* Bi2SiN2O2 (space group P-3m1), on the lattice of Bi2CN2O2: vdW-DF-C09 directional harmonic mean hole mass ⟨1/mh*⟩⁻¹ 0.945 m₀
* tetragonal Al2Ir2FeMnHf2 (space group No. 115): r²SCAN+rVV10 (remark: doubtful) K0 178 GPa
* MgLuCu2 (space group P4/mmm): HSE V/N 18.1 Å³/atom
* trigonal Ge4Si7C (space group No. 156): vdW-DF (remark: doubtful: it includes the strain energy of another functional's geometry) ΔEf 0.28 eV atom⁻¹
* trigonal Sn2AuAgCe2 (space group No. 156): HSE net spin moment 0.34 μ_B/atom
* orthorhombic Mo4TaCo (space group No. 65), on the lattice of TiTaMo4: AM05 calculated band gap Eg 0.00 eV
* tetragonal MoLi2NaO4 (space group No. 121): r²SCAN net spin moment 0.12 μ_B/atom
* PrRuSi (space group P4/nmm), on the lattice of PrNiSi: r²SCAN (remark: 4f moments left out) N(E) within ~0.2 eV of EF 0.770 states/eV per atom, highest spin magnetic moment among all atomic sites 0.000 μB [measured: unstrained PrRuSi (P4/nmm): ordered moment = 2.67 μB (for Pr, neutron diffraction)]
* monoclinic TaNaI6 (space group No. 12), +2% biaxial strain in the (010) plane: rev-vdW-DF2 strain-induced change in total energy 2.573 meV per atom, average in-plane stress (tensile positive) 0.533 GPa
* KAu2P (space group I-42d), -1.5% biaxial strain in the (001) plane: r²SCAN directional harmonic mean hole mass ⟨1/mh*⟩⁻¹ 0.261 m₀, strain-induced change in total energy 1.162 meV per atom, average in-plane stress (tensile positive) -0.392 GPa
* tetragonal InAg6V (space group No. 123): GGA-PBEsol (remark: not the ground state) calculated band gap Eg 0.00 eV
* tetragonal Zn2CaSrCl8 (space group No. 82): DD-r²SCANH calculated band gap Eg 7.53 eV
* monoclinic SnWTa2S8 (space group No. 8): vdW-DF3-opt1 N(E) within ~0.4 eV of EF 0.389 states/eV per atom
* tetragonal Ga2AgLiSe4 (space group No. 82): HSE V/N 24.3 Å³/atom
* hexagonal La2S2HF (space group No. 187): PET-MAD-S 1.6+D3(BJ) (machine-learned potential) V/N 18.7 Å³/atom
* C4H12Br4CuN2 (space group C2/c): rVV10 highest spin magnetic moment among all atomic sites 0.432 μB
* C12H4Br4O2 (space group P21/c), at 2 GPa: rVV10 V/N 13.0 Å³/atom [measured: C12H4Br4O2 (P21/c) at ambient pressure: volume = 14.55 Å³/atom (100 K, diffraction)]
* tetragonal UAg2F8 (space group No. 139): PBEsol+U+SOC (remark: doubtful) directional harmonic mean hole mass ⟨1/mh*⟩⁻¹ 8.560 m₀
* Cu2CdGeTe4 (space group I-4), -3% biaxial strain in the (001) plane: HSEsol calculated band gap Eg 0.34 eV
* orthorhombic Sn2GeSi5 (space group No. 46): MS1 directional harmonic mean hole mass ⟨1/mh*⟩⁻¹ 0.186 m₀
* orthorhombic RuGd3O7 (space group No. 63), -2.25% biaxial strain in the (010) plane: GGA-PBEsol net spin moment 2.18 μ_B/atom
* monoclinic MoNbS4 (space group No. 10): GFN1-xTB (tight binding) N(E) within ~0.2 eV of EF 0.791 states/eV per atom
* orthorhombic AlGa2In2Sb5 (space group No. 20): r²SCAN calculated band gap Eg 0.45 eV
* tetragonal CdSc2 (space group No. 139): r²SCAN ΔEf -0.20 eV atom⁻¹